1. Sc3AlO6 (Cmc2_1, no. 36): GGA-PBE mean atomic volume 11.1 Å^3/atom
2. KBeSbF6 (P2_1, no. 4): HSE06 hybrid DFT calculated energy band gap 6.71 eV
3. MgNiP2O7 (C2, no. 5): r²SCAN+U magnetization M 0.00 μ_B/atom
4. CsMnCl4 (P4/mmm, no. 123): r²SCAN+U density ρ 3.01 g cm⁻³, energy above the lowest-energy combination of other phases 83 meV atom⁻¹, density of states at the Fermi level 0.11 per eV per atom
5. GdFeNi5Si4 (Amm2, no. 38): r2SCAN meta-GGA density ρ 7.43 g cm⁻³, energy above the lowest-energy combination of other phases 29 meV atom⁻¹, E_coh 5.20 eV per atom, density of states at the Fermi level 0.54 per eV per atom
6. LiTcIr2 (P-6m2, no. 187): r2SCAN meta-GGA G 109 GPa, elastic modulus 275 GPa
7. MgTiO2 (P6_3/mmc, no. 194): r²SCANh calculated energy band gap 1.75 eV
8. Ba2AuI5 (C2/m): HSE06 hybrid DFT magnetization M 0.00 μ_B/atom
9. lithium manganese dioxide (LiMnO2) (R-3m, no. 166): GGA-PBE formation energy per atom -1.80 eV per atom [measured: LiMnO2 (Pmmn): formation enthalpy -839.4 kJ/mol, or -2.175 eV/atom (powder, 300 K)]
10. Zr5MnSn3 (P6_3/mcm, no. 193): r2SCAN meta-GGA mean atomic volume 21.5 Å^3/atom
11. ThHfN3 (Pbam), element: N: r2SCAN meta-GGA Vzz(N) 9.44 10²¹ V/m², EFG asymmetry parameter η at N 0.50, CQ(¹⁴N) 4.664 MHz, upper NQR transition frequency ν_+ of ¹⁴N 4.077 MHz
12. Os2CuSnSb4 (I-42m): r2SCAN meta-GGA density ρ 7.84 g cm⁻³, energy above the lowest-energy combination of other phases 587 meV atom⁻¹, E_coh 3.66 eV per atom, density of states at the Fermi level 0.72 per eV per atom
13. Ba3AlS4Cl (Pnma, no. 62): HSE06 under pressure (with r²SCAN+rVV10's cells and pressures) HSE06 volume deformation potential of the minimum direct band gap -0.62 eV
14. Mg2Co5NiC2 (P4/mmm): r2SCAN meta-GGA magnetization M 0.00 μ_B/atom
15. Cu3O4 (C2/m, no. 12): r2SCAN meta-GGA (remark: the magnetic order is undecided) magnetization M 0.14 μ_B/atom
16. Mg3CdSe4 (P-43m): r²SCAN+rVV10 formation energy per atom -1.27 eV per atom
17. sodium yttrium double carbonate (NaY(CO3)2) (Pmc2_1, no. 26): r2SCAN meta-GGA density ρ 3.56 g cm⁻³, E_coh 6.02 eV per atom
18. RbBi2F7 (Cmmm): r2SCAN meta-GGA magnetization M 0.00 μ_B/atom
19. CsTaTe3 (P6_3/mmc, no. 194): HSEsol magnetization M 0.00 μ_B/atom
20. GeV4O10 (P42/mnm): r2SCAN meta-GGA density ρ 4.99 g cm⁻³, E_coh 5.85 eV per atom
21. KAuS (Cmcm, no. 63): rev-vdW-DF2 calculated energy band gap 2.05 eV
22. potassium cyanide (KCN) (R-3m, no. 166): r2SCAN meta-GGA density ρ 1.87 g cm⁻³, energy above the lowest-energy combination of other phases 149 meV atom⁻¹, E_coh 4.77 eV per atom [measured: KCN (Fm-3m): density 1.5 g/cm³ (298 K)]
23. TiPt2 (Cmmm, no. 65): GGA-PBE density ρ 15.66 g cm⁻³, energy above the lowest-energy combination of other phases 52 meV atom⁻¹, E_coh 6.32 eV per atom, density of states at the Fermi level 0.81 per eV per atom
24. RbH2I2 (P-4m2, no. 115): r2SCAN meta-GGA magnetization M 0.00 μ_B/atom
25. KNaSeO3 (P6_3, no. 173): GGA-PBE formation energy per atom -1.44 eV per atom
26. Bi2ThO4Se (P4/mmm): r²SCAN+rVV10 magnetization M 0.00 μ_B/atom
27. strontium nitride bromide (Sr2NBr) (R-3m, no. 166): HSE06 hybrid DFT calculated energy band gap 2.90 eV
28. AgBiTeBr2 (Cmcm, no. 63): r²SCAN+rVV10 magnetization M 0.00 μ_B/atom
29. KAg2BS3 (P2/c): r²SCAN+rVV10 calculated energy band gap 1.98 eV
30. ordered TlMg0.5Hg0.5F3 (Fm-3m, no. 225): r2SCAN meta-GGA formation energy per atom -2.42 eV per atom
31. TlRhSn2S6 (C2/m, no. 12): r²SCAN+rVV10 energy released on O2 uptake 4.19 eV per molecule, O2 uptake by weight in the first reaction step 6.5 %
32. rubidium ferrite (RbFeO2) (Ama2, no. 40): r2SCAN meta-GGA mean atomic volume 19.0 Å^3/atom [measured: RbFeO2 (Pbca): volume 16.86 Å³/atom (298 K, diffraction)]